Simulation summary

r²SCAN+D3(BJ) gives Ag2S3 (R-3m, rhombohedral) (under 7.5 GPa) a lattice constant a of 3.579 Å, a lattice constant c of 22.16 Å, a density of 6.319 g/cm³, a mean distance to the nearest neighbour of 2.506 Å, a shortest distance from Ag to its first shell of neighbours of 2.492 Å and a longest distance from Ag to its first shell of neighbours of 2.561 Å.
PBEsol predicts that NiPd3Fe2 (C2/m, monoclinic) has a lattice constant a of 8.245 Å, a lattice constant b of 3.776 Å, a lattice constant c of 5.266 Å, a density of 10.35 g/cm³, a mean distance to the nearest neighbour of 2.610 Å and a β of the conventional cell of 106.7 °.
r2SCAN predicts that In5PSb4 (I-4, tetragonal) (under 3 GPa) has a lattice constant a of 9.961 Å, a lattice constant c of 6.307 Å, a density of 5.795 g/cm³, a mean distance to the nearest neighbour of 2.656 Å and a mean distance from the In site to its 4 nearest neighbours of 2.733 Å.
r2SCAN gives Cu2Ag2O3 (I4_1/amd, tetragonal) (under 3 GPa) a lattice constant a of 5.817 Å, a lattice constant c of 10.71 Å, a density of 7.165 g/cm³, a mean distance to the nearest neighbour of 1.955 Å, a shortest distance from O to its first shell of neighbours of 1.897 Å and a longest distance from O to its first shell of neighbours of 2.060 Å. Measurements on Cu2Ag2O3 (I41/amd) at ambient pressure find a = 5.886, c = 10.687 Å (diffraction).
PBEsol gives VMnGa (I4mm) a lattice constant a of 2.962 Å, a lattice constant c of 8.428 Å, a density of 7.889 g/cm³ and a mean distance to the nearest neighbour of 2.450 Å.
HSE06 predicts that wurtzite ZnTe (under biaxial strain of -3% in the (11-20) plane) has a lattice constant a of 4.265 Å, a lattice constant c of 6.915 Å, a density of 5.726 g/cm³, a mean distance to the nearest neighbour of 2.618 Å, a shortest distance from Te to its first shell of neighbours of 2.618 Å and a longest distance from Te to its first shell of neighbours of 2.645 Å. As measured, unstrained ZnTe (F-43m) has a density of 5.51 g/cm³ (300 K). As measured, unstrained ZnTe (hexagonal high-temperature form, P63mc) has a = 4.31, c = 7.09 Å (high-temperature form, above 430 C).
HSE06 predicts that InSeS (P2_1/c, monoclinic) has a lattice constant a of 5.456 Å, a lattice constant b of 8.707 Å, a lattice constant c of 6.712 Å, a density of 4.708 g/cm³, a mean distance to the nearest neighbour of 2.444 Å and a β of the conventional cell of 92.10 °.
r2SCAN gives Ta3NaRb2O9 (P-3m1, trigonal) a lattice constant a of 5.674 Å, a lattice constant c of 6.936 Å, a density of 7.564 g/cm³ and a mean distance to the nearest neighbour of 2.168 Å.
PBEsol gives In5CoGd (P4/mmm, tetragonal) a lattice constant a of 4.517 Å, a lattice constant c of 7.408 Å, a density of 8.682 g/cm³ and a mean distance to the nearest neighbour of 2.821 Å. When it is measured, a = 4.568 Å (single crystal, X-ray diffraction).
r2SCAN gives orthorhombic Cu2GeSe3 a lattice constant a of 3.987 Å, a lattice constant b of 11.72 Å, a lattice constant c of 5.539 Å, a density of 5.600 g/cm³, a mean distance to the nearest neighbour of 2.386 Å and a shortest distance from Ge to its first shell of neighbours of 2.375 Å. When Cu2GeSe3 (Imm2) is measured, a = 5.589, c = 5.485 Å (298 K, on the paper's own axes) and the density is 5.57 g/cm³.
r2SCAN predicts that AlB2-type HfB2 ([0001] axis strained uniaxially by +3%) has a lattice constant a of 3.118 Å, a lattice constant c of 3.583 Å, a density of 11.02 g/cm³, a mean distance to the nearest neighbour of 2.047 Å, a shortest distance from B to its first shell of neighbours of 1.800 Å and a longest distance from B to its first shell of neighbours of 1.800 Å. Experiment gives unstrained HfB2 (C32, P6/mmm) a = 3.14, c = 3.47 Å. Experiment gives unstrained HfB2 (P6/mmm) a density of 11.19 g/cm³.
r²SCAN+rVV10 gives PtSnTiS6 (P3m1, trigonal) (under biaxial strain of +1.6% in the (0001) plane) a lattice constant a of 3.603 Å, a lattice constant c of 16.69 Å, a density of 4.901 g/cm³, a mean distance to the nearest neighbour of 2.475 Å, a shortest distance from S to its first shell of neighbours of 2.402 Å and a longest distance from S to its first shell of neighbours of 2.557 Å.
r2SCAN gives Cd2LaNi (Cmcm) (-0.75% uniaxial strain along [010]) a lattice constant a of 4.326 Å, a lattice constant b of 9.732 Å, a lattice constant c of 8.194 Å, a density of 8.133 g/cm³, a mean distance to the nearest neighbour of 2.702 Å and a shortest distance from Cd to its first shell of neighbours of 2.777 Å. Experimentally, Cd2LaNi (Cmcm) has a = 4.272, b = 9.948, c = 8.165 Å (X-ray powder and single-crystal diffraction, on the paper's own axes).
r2SCAN predicts that Sn3Cu7Ni2 (P3m1, trigonal) has a lattice constant a of 4.251 Å, a lattice constant c of 10.49 Å, a density of 9.295 g/cm³, a mean distance to the nearest neighbour of 2.576 Å, a shortest distance from Sn to its first shell of neighbours of 2.556 Å and a longest distance from Sn to its first shell of neighbours of 3.092 Å.
r2SCAN predicts that Rh8Cu (I4/mmm) has a lattice constant a of 8.037 Å, a lattice constant c of 3.795 Å, a density of 12.01 g/cm³, a mean distance to the nearest neighbour of 2.668 Å, a shortest distance from Cu to its first shell of neighbours of 2.678 Å and a longest distance from Cu to its first shell of neighbours of 2.690 Å.
HSE06 predicts that V2Mg2SrO8 (R3m, rhombohedral) has a lattice constant a of 5.637 Å, a lattice constant c of 17.64 Å, a density of 3.756 g/cm³ and a mean distance to the nearest neighbour of 1.798 Å.
r2SCAN gives SbInF6 (R-3) a lattice constant a of 5.392 Å, a lattice constant c of 15.24 Å, a density of 4.553 g/cm³, a mean distance to the nearest neighbour of 2.103 Å, a shortest distance from F to its first shell of neighbours of 2.090 Å and a longest distance from F to its first shell of neighbours of 2.190 Å.
PBEsol gives Nb3MoAl4 (Fmm2) a lattice constant a of 6.721 Å, a lattice constant b of 6.729 Å, a lattice constant c of 11.65 Å, a density of 6.083 g/cm³ and a mean distance to the nearest neighbour of 2.731 Å.
r2SCAN predicts that In2Cu3Sb (P4/mmm, tetragonal) has a lattice constant a of 3.040 Å, a lattice constant c of 11.54 Å, a density of 8.438 g/cm³ and a mean distance to the nearest neighbour of 2.857 Å.
r2SCAN gives CdHf4C2As (P-6m2, hexagonal) a lattice constant a of 3.351 Å, a lattice constant c of 13.71 Å, a density of 11.53 g/cm³ and a mean distance to the nearest neighbour of 2.451 Å.
PBEsol gives SnNi5 (R32, rhombohedral) (ferromagnetically ordered) a lattice constant a of 4.412 Å, a lattice constant c of 12.55 Å, a density of 9.703 g/cm³ and a mean distance to the nearest neighbour of 2.506 Å.
r2SCAN predicts that Ti4Si3Ge (P2/m, monoclinic) ([100] axis strained uniaxially by +4.5%) has a lattice constant a of 4.514 Å, a lattice constant b of 3.624 Å, a lattice constant c of 7.469 Å, a density of 4.752 g/cm³, a mean distance to the nearest neighbour of 2.590 Å and a shortest distance from Ge to its first shell of neighbours of 2.636 Å.
PBE+U gives Fe2Cr15Gd2 (R-3m, rhombohedral) a lattice constant a of 8.340 Å and a lattice constant c of 12.92 Å.
PBEsol predicts that Ga3AgPtPd3La2 (Cm, monoclinic) (under biaxial strain of -2% in the (001) plane) has a lattice constant a of 8.011 Å, a lattice constant b of 8.072 Å, a lattice constant c of 12.41 Å, a density of 9.702 g/cm³, a mean distance to the nearest neighbour of 2.655 Å and a shortest distance from Pt to its first shell of neighbours of 2.498 Å.